First-principles data

PBE+D3(BJ) gives gamma-InSe (R3m) (-2% uniaxial strain along [0001]) an E_strained − E_unstrained of 1.198 meV per atom and a uniaxial tensile stress (negative in compression) of -0.673 GPa.
DFT-r2SCAN gives ZnBe2F6 (C222, no. 21) ((001) plane strained biaxially by +0.8%) a longest Be bond length in the first coordination shell of 1.550 Å and a strain along the (001) plane normal of -1.139 %.
DFT-r2SCAN gives TiHfCSi (R3m, no. 160) ((0001) biaxial strain, ε∥ = +4.5%, ε⊥ = 0) a ⟨dNN⟩ of 2.382 Å, a distance from titanium to the closest atom in its first coordination shell of 2.236 Å and a longest Ti bond length in the first coordination shell of 2.236 Å.
DFT-PBE predicts that Ga2CaSb2 (R-3m, no. 166) has a mean atomic volume of 28.8 Å3/atom.
DFT-PBE predicts that Cd2SeTe (R3m) has a ρ_calc of 5.485 g/cm^3, a ⟨dNN⟩ of 2.723 Å, a lattice constant a of 4.520 Å, a unit-cell parameter c of 22.14 Å and an average Cd-site bond length (4 nearest neighbors) of 2.770 Å.
CHGNet 0.3.0+D3(BJ) (machine-learned potential) gives alpha-quartz SiO2 (P3221, no. 154) ([1-100] axis strained uniaxially by +2%) (remark: without LO-TO splitting) a highest optical phonon frequency at Γ of 1096 cm⁻¹. Experimentally, unstrained SiO2 (P3221) has a highest zone-centre phonon of 1157 cm⁻¹ (1.5 K, infrared reflectivity fit).
MACE-MPA-0+D3(BJ) (machine-learned potential) gives Mg3Pb3Zn2S8 (C2/m) a lowest optical-branch frequency at the BZ center (negative for an imaginary mode) of -32.27 cm⁻¹.
DFT (LDA) gives Ga5CuSe8 (P-42m, no. 111) (remark: doubtful: it includes the strain energy of another functional's geometry) a ΔEf of -0.52 eV atom⁻¹.